According to r2SCAN+D3(BJ), Mg₂AsI (space group R3m, #160) ((0001)-plane biaxial strain: +3%, cell clamped out of plane) has a calculated band gap of 1.18 eV.
According to r2SCAN, AgLa₃GeS₇ (space group P6₃, #173) ((0001) in-plane biaxial strain of +2%) has a volume of 23.9 Å³/atom.
At the PBEsol level, ScYBN₃ (space group Imm2, #44) shows an electron effective mass of 0.44 m_e.
According to r2SCAN, WSe3 (space group P6/mmm) (at 8 GPa) has a volume of 29.0 Å³/atom.
Experimentally, unstrained Al2O3 (R-3c) has a volume of 8.48 Å³/atom (diffraction). At the PBE+D3 level, aluminum oxide (space group R3m, #160) (+0.8% strain applied along the [0001] axis) (remark: doubtful) shows a volume of 9.2 Å³/atom.
At the PBEsol level, Zr₂SiGeO₈ (space group Pmmm, #47) shows a lattice constant a of 3.022 Å, a lattice constant b of 6.511 Å, a lattice constant c of 6.638 Å, a density of 5.227 g/cm³, a mean distance to the nearest neighbour of 1.923 Å and a shortest distance from Zr to its first shell of neighbours of 2.002 Å.
At the MACE-MPA-0 (machine-learned potential) level, Al₃NiCoRu (space group P4mm, #99) shows an elastic constant C44 of 111.5 GPa, a Poisson's ratio (Hill average) of 0.263, a longitudinal speed of sound in a polycrystal of 6.850 km/s, a transverse speed of sound in a polycrystal of 3.886 km/s and an elastic Debye temperature of 554.8 K.
According to PET-MAD-S 1.6 (machine-learned potential), LaYPt4Si4 (space group P4mm) has a bulk modulus of 137 GPa.